First-principles data

vanadium pentoxide (Cmcm) by CHGNet 0.3.0+D3(BJ) (machine-learned potential) -> volume 13.9 Å³/atom; vs measured: V2O5 (Pmmn): volume = 12.91 Å³/atom (diffraction)
beta-silicon nitride, initial symmetry P63/m by LDA -> volume 10.3 Å³/atom; vs measured: volume = 10.40 Å³/atom (295 K, diffraction)
technetium mononitride (P6<sub>3</sub>/mmc) by PBE -> elastic constant C13 327.4 GPa, elastic constant C33 583.8 GPa, elastic constant C44 186.8 GPa, Poisson's ratio (Hill average) 0.300, longitudinal speed of sound in a polycrystal 7.671 km/s, transverse speed of sound in a polycrystal 4.103 km/s
rock-salt GeSe (Fm-3m) by r2SCAN -> longitudinal speed of sound in a polycrystal 4.717 km/s, transverse speed of sound in a polycrystal 2.907 km/s, elastic Debye temperature 339.8 K
In<sub>2</sub>GaN<sub>3</sub> (P3m1), (0001) in-plane biaxial strain of -3% by PBEsol -> volume 13.5 Å³/atom
In (Pm-3m) by PW91+SOC -> density of states within about 0.2 eV of the Fermi level 0.562 states/eV per atom, mean Fermi velocity 12.86 10⁵ m/s
CsRbSnF<sub>6</sub> (P3m1), (10-10) in-plane biaxial strain of +1% by PBEsol -> energy relative to the unstrained cell 0.068 meV/atom, mean in-plane stress, positive in tension 0.366 GPa
Fe<sub>2</sub>PtNi<sub>5</sub> (Pmm2), uniaxially strained by +3% along [001] by PBEsol -> density of states within about 0.4 eV of the Fermi level 0.914 states/eV per atom, spin polarisation near the Fermi level -54.88 %, largest spin moment on one atom 2.920 μB, energy relative to the unstrained cell 5.682 meV/atom, uniaxial stress, positive in tension 5.528 GPa